tetragonal intermetallic PtAgIr6 (P4/mmm) by rev-vdW-DF2 (remark: doubtful: it includes the strain energy of another functional's geometry) -> heat of formation 0.31 eV/atom
trigonal tantalum niobium carbide Ta5NbC3 (P31m) by r2SCAN+D3(BJ)+SOC -> heat of formation -0.73 eV/atom
orthorhombic SnH3Br (Pmn2_1) by PET-MAD-S 1.6+D3(BJ) (machine-learned potential) -> mean atomic volume 20.3 Å^3/atom
tetragonal lead zinc selenide PbZn4Se5 (I-4m2) by TPSSh -> calculated bandgap 1.67 eV
tetragonal intermetallic Mn2Ta5 (I4/mmm) by MGGAC -> net magnetic moment μ 0.80 μB/atom
hexagonal Na3Ca3Sb2Bi (P-62m) by PBEsol -> bulk elastic modulus 33 GPa
orthorhombic tantalum oxide Ta3O8 (Pmma) by HSEsol -> mean density of states in a window of roughly ±0.4 eV centred on E_F 0.307 states/eV per atom
tetragonal intermetallic TaAg8 (I4/mmm), +0.8% biaxial strain in the (001) plane by PBEsol -> mean atomic volume 16.8 Å^3/atom
tetragonal barium tin chloride Ba4SnCl10 (I4/m) by PET-MAD-S 1.6 (machine-learned potential) -> VRH shear modulus G 12.08 GPa, Hill-averaged Young's modulus 32.44 GPa, C11 55.82 GPa, C12 25.08 GPa, C13 22.27 GPa, C33 59.07 GPa
monoclinic chromium tungsten titanium carbide Cr3WTi2C6 (C2/m), -4.5% uniaxial strain along [010], other dimensions held by PBEsol -> mean density of states in a window of roughly ±0.4 eV centred on E_F 0.696 states/eV per atom, highest spin magnetic moment among all atomic sites 0.002 μ_B, strain energy 34.13 meV/atom, axial stress under uniaxial loading (tensile positive) -28.82 GPa
orthorhombic calcium silver tin nitride Ca4AgSnN2 (Amm2), +1.2% uniaxial strain along [001] by PET-OMAD-S (machine-learned potential) -> mean atomic volume 20.7 Å^3/atom
LaLuSi2 (Amm2) by PBEsol -> polycrystalline transverse sound velocity 2.695 km/s, elastic Debye temperature θ_D 316.7 K
rhombohedral Ca4N2HCl (R-3m), on the lattice of Sr4N2HCl by HSE06 -> calculated minimum direct band gap 3.177 eV
tetragonal intermetallic Mg2Y3 (P4/mmm), at 4.5 GPa by r²SCAN -> mean density of states in a window of roughly ±0.2 eV centred on E_F 1.192 states/eV per atom
Si5C3 (P-4m2), at 3 GPa by TPSS (remark: doubtful) -> mean density of states in a window of roughly ±0.2 eV centred on E_F 0.235 states/eV per atom
rhombohedral mercury zinc sulfide Hg2Zn5S7 (R3m) by PBEsol -> heat of formation -0.62 eV/atom
orthorhombic intermetallic PtSn4 (Ccce) by PBEsol -> heat of formation -0.33 eV/atom
Zr4TaN4 (I4/m) by r²SCAN -> cell parameter a 7.090 angstrom, cell length c 4.639 angstrom, calculated density 8.570 g cm⁻³, nearest-neighbor distance averaged over all atoms 2.218 angstrom
tetragonal manganese ruthenium silicide MnRuSi4 (P4/mmm) by r²SCAN -> mean density of states in a window of roughly ±0.2 eV centred on E_F 0.431 states/eV per atom
triclinic C4H12F4O2Se2Sn2 (P-1) by r2SCAN+D3(BJ)-ATM -> mean atomic volume 11.9 Å^3/atom
hexagonal Al4SiC4, -3% biaxial strain in the (0001) plane by r²SCAN -> mean atomic volume 10.6 Å^3/atom [lab value: unstrained Al4SiC4 (P63mc): volume 11.20 Å³/atom (298 K, diffraction)]
rhombohedral manganese gallium vanadium selenide Mn3GaVSe8 (R3m), +1% biaxial strain in the (0001) plane, other dimensions held by PBEsol+DMFT -> largest long-lived d-shell local moment in the paramagnetic state 2.533 μ_B, largest unscreened (instantaneous) d-shell local moment 2.934 μ_B
tetragonal intermetallic Mg2HfGa (P4/mmm) by r²SCAN -> mean atomic volume 19.0 Å^3/atom
tetragonal intermetallic MoFeGa (I4mm) by PET-OMat-S (machine-learned potential) -> mean atomic volume 13.4 Å^3/atom
orthorhombic intermetallic Ta3W3Ti2 (Immm), at 4 GPa by EAM (force field) -> mean atomic volume 16.7 Å^3/atom
monoclinic Zr4Se3S (C2) by HSE06 -> heat of formation -1.62 eV/atom
Ag2Bi2ZrO4Se2 (I4/mmm), +1.5% biaxial strain in the (001) plane, other dimensions held by PET-OMAD-S (machine-learned potential) -> strain energy 6.803 meV/atom, mean in-plane stress σ_∥ (positive = tensile) 4.328 GPa
Sr2RuAgZn6 (C2/m) by HSE12s -> mean density of states in a window of roughly ±0.2 eV centred on E_F 0.341 states/eV per atom
hexagonal Hf3Co3GeSi2 (P-6) by PBEsol -> heat of formation -0.82 eV/atom
CuAu-type copper indium sulfide, +1.6% biaxial strain in the (001) plane by HSE06 -> calculated bandgap 1.12 eV [lab value: unstrained CuInS2 (tetragonal, I-42d): band gap 1.5 eV (direct)]
monoclinic intermetallic NbPtAg3Pd (Pm), Amm2 order by r²SCAN -> mean atomic volume 16.5 Å^3/atom
LaNi12B6 (R-3m) by PBEsol -> calculated density 7.950 g cm⁻³, nearest-neighbor distance averaged over all atoms 2.085 angstrom, cell parameter a 9.472 angstrom, cell length c 7.323 angstrom, mean radius of the first coordination shell around the nickel site 2.053 angstrom